Q: What does r²SCAN+D4 give for metaarsenous acid (Pca2_1, No. 29)?
A: The volume is 13.7 Å³/atom.

Task: estimate the r²SCAN+rVV10 result for LiPb2Br5 (C2/c).
Answer: volume 28.0 Å³/atom

Q: What does r²SCAN+rVV10 give for WTlKO4 (P-1, No. 2)?
A: The volume is 18.2 Å³/atom.

Task: estimate the r2SCAN result for ZnCuLa (P-6m2, No. 187).
Answer: volume 21.6 Å³/atom

Q: What does r²SCAN+rVV10 give for Ti2AgSi2N5 (P-3m1, No. 164)?
A: The volume is 11.3 Å³/atom.

Q: What does optB86b-vdW give for TeI2Br (C2/m, No. 12)?
A: The volume is 42.1 Å³/atom.

Q: What does r2SCAN give for delta-MoN (P63mc)?
A: The volume is 10.0 Å³/atom.
In the lab, it shows a volume of 10.01 Å³/atom (diffraction).

Task: estimate the r²SCAN+rVV10 result for NaC2O2 (P2_1/c, No. 14).
Answer: volume 11.8 Å³/atom

Q: What does r²SCAN+rVV10 give for NaPS3 (R3c, No. 161)?
A: The volume is 24.9 Å³/atom.

Task: estimate the r²SCAN+rVV10 result for Ni2Hf2SeS3 (P3m1).
Answer: volume 17.1 Å³/atom

Task: estimate the r²SCAN+rVV10 result for AlY3Br3 (Pm-3m, No. 221).
Answer: volume 28.0 Å³/atom

Q: What does r²SCAN+rVV10 give for rubidium hydrosulfide (P2_1/m, No. 11)?
A: The volume is 25.6 Å³/atom.

Task: estimate the r²SCAN+rVV10 result for ThIr2PtB2 (Cmmm).
Answer: volume 14.0 Å³/atom

Task: estimate the r2SCAN result for Rh3AcB2 (P6/mmm, No. 191).
Answer: volume 14.2 Å³/atom

Q: What does r2SCAN give for ZrBaB2O6 (Pmn2_1, No. 31)?
A: The volume is 13.6 Å³/atom.
Experimentally, ZrBaB2O6 (R3c) has a volume of 13.07 Å³/atom (diffraction).

Q: What does r²SCAN+rVV10 give for potassium tetrachloroiodate (I4/mcm, No. 140)?
A: The volume is 30.7 Å³/atom.
Measurements on KICl4 (P21/c) find a volume of 32.35 Å³/atom (diffraction).

Task: estimate the r2SCAN result for N2H8NaAlF6 (Fm-3m, No. 225).
Answer: volume 8.1 Å³/atom
Measurements on it find a volume of 8.07 Å³/atom (295 K, diffraction).

Q: What does r2SCAN give for Nd2BaS4 (I-42d, No. 122)?
A: The volume is 24.8 Å³/atom.

Q: What does HSE06+D3 give for antimony trifluoride (C2/c, No. 15)?
A: The volume is 16.8 Å³/atom.
As measured, SbF3 (Ama2) has a volume of 16.76 Å³/atom (diffraction).

Q: What does r2SCAN give for Al2RaF8 (I-42m, No. 121)?
A: The volume is 14.4 Å³/atom.

Task: estimate the r2SCAN result for Bi2Pd3Lu3As (P-62m, No. 189).
Answer: volume 21.3 Å³/atom

Task: estimate the r2SCAN result for AlMo (P4/mmm, No. 123).
Answer: volume 15.2 Å³/atom

Task: estimate the r2SCAN result for Al7Cu7Pt2 (C2/m, No. 12).
Answer: volume 14.1 Å³/atom

Task: estimate the r2SCAN result for PdZrSb (P6_3mc, No. 186).
Answer: volume 20.1 Å³/atom
In the lab, PdZrSb (Pnma) shows a volume of 19.17 Å³/atom (diffraction).